Ta7W (C2/m), shear strain of +2.25% between the [010] and [001] directions | PET-OMat-S (machine-learned potential) | energy relative to the unstrained cell 1.289 meV/atom | shear stress 0.988 GPa
Cu7Cd (Fm-3m), +1.5% [001] uniaxial strain | r²SCAN | density of states within about 0.2 eV of the Fermi level 0.300 states/eV per atom | energy relative to the unstrained cell 0.703 meV/atom | uniaxial stress, positive in tension 1.061 GPa
Ag2CuPO4 (P1), -1.6% uniaxial strain along [001] | LAK | hole mass (harmonic mean over directions) 2.830 m_e
Sr4Ru2CoNiSi4 (P1) | r²SCAN | lattice constant a 8.094 Å | lattice constant b 8.096 Å | density 4.482 g/cm³ | mean distance to the nearest neighbour 2.601 Å | shortest distance from Si to its first shell of neighbours 2.247 Å | longest distance from Si to its first shell of neighbours 2.379 Å
NbRe3Se6Te2 (P3m1) | r2SCAN+D3(BJ) | density 8.621 g/cm³ | mean distance to the nearest neighbour 2.561 Å | lattice constant a 3.470 Å | lattice constant c 25.50 Å | mean distance from the Re site to its 6 nearest neighbours 2.568 Å
C12H14N4O6Zn (P-1), at p = 2 GPa | SG4 (remark: doubtful) | hole mass (harmonic mean over directions) 2.466 m_e
matlockite-type gadolinium oxychloride, -1.5% [001] uniaxial strain | GAM | net moment 2.3 μB/atom
Ca2Y3LuO8 (Cm) | r²SCAN | theoretical band gap 3.6 eV
AgFe2SbTe4 (I-42m) | r²SCAN (remark: not the ground state) | bulk modulus 28 GPa
K2CuAuI6 (I4/mmm) | LDA (remark: doubtful: the gap is so narrow that the bands may be inverted) | mean electron mass 0.17 m_e
K3NaCl8F4 (I4/mmm) | r²SCAN | energy of formation -1.5 eV/atom
YNi2Ga (P63/mmc) | PET-OMat-S (machine-learned potential) | volume 16 Å³/atom
Ca4Zr3O10 (I4/mmm) | PBEsol | volume 14 Å³/atom
PbGeTe6 (P4/mmm) | MACE-MPA-0 (machine-learned potential) (remark: without LO-TO splitting) | top optical phonon 115 cm-1
dicobalt phosphide (Co2P) (I4/mmm) | r²SCAN | volume 11 Å³/atom; vs expt.: Co2P (Pnma): volume = 10.92 Å³/atom (diffraction)
PtCu3 (Pmm2), -1% [010] uniaxial strain | PBEsol | reflectance at 589 nm 63.75 % | refractive index at 589 nm 2.372 | extinction coefficient at 589 nm 3.847 | extinction coefficient at 193 nm 1.681